Benchmark for NaAgO (I4/mmm)

Volume
- calculated, PET-OMAD-S+D3(BJ) (machine-learned potential): 16.22 Å³/atom
- calculated, MACE-MPA-0+D3(BJ) (machine-learned potential): 17.38 Å³/atom
- calculated, r2SCAN+rVV10: 16.71 Å³/atom
- calculated, SevenNet-0 (machine-learned potential): 17.95 Å³/atom
- calculated, PET-OMat-S (machine-learned potential): 17.84 Å³/atom
- calculated, LDA: 15.97 Å³/atom
- calculated, PBE+D3(BJ): 17.17 Å³/atom
- calculated, HSE06: 17.45 Å³/atom
- calculated, LAK: 17.72 Å³/atom
- calculated, PBE+D4: 17.19 Å³/atom
- calculated, r2SCAN: 16.97 Å³/atom
- calculated, PBE: 17.86 Å³/atom
- calculated, PBEsol: 16.93 Å³/atom
- calculated, PET-OMAD-S (machine-learned potential): 17.04 Å³/atom
- experiment: 17.43 Å³/atom (diffraction)

Lattice constant a
- calculated, PBEsol: 9.36 Å
- calculated, r2SCAN: 9.415 Å
- calculated, PBE: 9.557 Å
- experiment: 9.52 Å (diffraction)

Lattice constant c
- calculated, PBEsol: 4.638 Å
- calculated, r2SCAN: 4.594 Å
- calculated, PBE: 4.693 Å
- experiment: 4.617 Å